Ac₂FeLiO₆ (space group Fm3̄m)
functional: r2SCAN+U
E_form: -2.77 eV atom⁻¹

Be₃FePd₂ (space group P4/mmm)
functional: r2SCAN meta-GGA
volume: 10.7 Å^3/atom

Sc4Ir7Ge6 (space group Im-3m)
functional: r2SCAN meta-GGA
density: 12.05 g/cc
energy above the convex hull of competing phases: -109 meV/atom
E_coh: 6.18 eV atom⁻¹
total density of states (TDOS) at E_F: 0.38 per eV per atom

Li₂PbSr (space group Fm3̄m)
functional: r2SCAN+rVV10
magnetization M: 0.00 μ_B/atom

BaTcO3 (space group Pm-3m)
functional: HSE06 hybrid DFT
computed E_g (direct): 2.79 eV
density: 7.25 g/cc
energy above the convex hull of competing phases: 6 meV/atom

O₂SeTh₂ (space group P3̄m1)
functional: r2SCAN meta-GGA
magnetization M: 0.00 μ_B/atom

K3AlF6 (space group I4/m)
functional: HSE06 hybrid DFT
volume: 15.8 Å^3/atom

InLaO₄Sr (space group C2/m)
functional: r2SCAN meta-GGA
magnetization M: 0.00 μ_B/atom

GaGeHO₄ (space group Pmc2₁), no spin
functional: r2SCAN meta-GGA
computed band gap: 3.53 eV

B2 FeSi
functional: DFT (PBE)
bulk elastic modulus: 238 GPa
measured: bulk modulus 225 GPa (powder, experimental equation of state to 67 GPa)

FeO₃V (space group R3̄)
functional: r2SCAN+rVV10
computed band gap: 0.00 eV

Nb₂PbS₂ (space group P3̄m1)
functional: DFT (PBE)
density: 7.06 g/cc
energy above the convex hull of competing phases: 210 meV/atom
E_coh: 5.21 eV atom⁻¹
total density of states (TDOS) at E_F: 0.65 per eV per atom